formula; symmetry; system; method; remark; result; lab value
tetragonal V8Au; I4/mmm; -2% equibiaxial strain in (001); PET-OMat-S (machine-learned potential); -; "energy relative to the unstrained cell 8.344 meV/atom; mean in-plane stress, positive in tension -4.933 GPa"; -
tetragonal SrMo2Si2C; P4/mmm; shear strain of +2.4% between the [100] and [001] directions; SCAN; -; density of states within about 0.2 eV of the Fermi level 0.403 states/eV per atom; -
triclinic LiOsCl6; P-1; -; PBEsol; -; net magnetic moment 0.00 μB/atom; -
PrRuSi; P4/nmm; on the lattice of PrCoSi; r2SCAN; 4f moments left out; "density of states within about 0.2 eV of the Fermi level 0.739 states/eV per atom; largest spin moment on one atom 0.000 μB"; unstrained PrRuSi (P4/nmm): ordered moment 2.67 μB (for Pr, neutron diffraction)
cubic Hf3N4; I-43d; -; HISS; -; theoretical smallest direct gap 2.444 eV; band gap 1.8 eV (at an unstated temperature, by x-ray absorption and emission)
monoclinic MgPbSn4Se3S3; P2/m; -; AM05; doubtful: it includes the strain energy of another functional's geometry; energy of mixing from MgPbSn4Se6 and MgPbSn4S6 in the P2/m structure 9.175 meV/atom; -
trigonal InGa3P3Sb; P3m1; -1.6% equibiaxial strain in (11-20); PET-OMat-S (machine-learned potential); -; lowest optical phonon at the zone centre (negative if imaginary) 34.42 cm⁻¹; -
tetragonal Ti4Zn; I4/mmm; -1.2% equibiaxial strain in (100); r2SCAN; without LO-TO splitting; highest zone-center phonon frequency 260 cm-1; -
hexagonal LiY2C3O9F; P-6m2; -; vdW-DF2; -; formation energy -2.56 eV/atom; -
orthorhombic ordered Mg0.5Cd0.5S; Pmmn; -; LDA; -; formation energy -1.09 eV/atom; -
Sn3SiO8; P-4m2; at 2.5 GPa; r2SCAN; without LO-TO splitting; highest zone-center phonon frequency 863 cm-1; -
monoclinic gallium(III) sulfide; -; P = 4 GPa; r2SCAN; doubtful: two programs disagree under PBEsol; "mean distance to the nearest neighbour 2.226 Å; shortest distance from Ga to its first shell of neighbours 2.185 Å; longest distance from Ga to its first shell of neighbours 2.305 Å"; -
tetragonal MgZrZn; P4/nmm; -; HISS; without LO-TO splitting; highest zone-center phonon frequency 238 cm-1; -
orthorhombic ordered YP0.75Sb0.25; Cmmm; -; PBEsol; -; formation energy -1.52 eV/atom; -
triclinic SnPtS2SeTe; P1; -; r²SCAN+D3(BJ); -; formation energy -0.42 eV/atom; -
TiCl3; R-3; at 3 GPa; r²SCAN+D3(BJ); without LO-TO splitting; highest zone-center phonon frequency 381 cm-1; -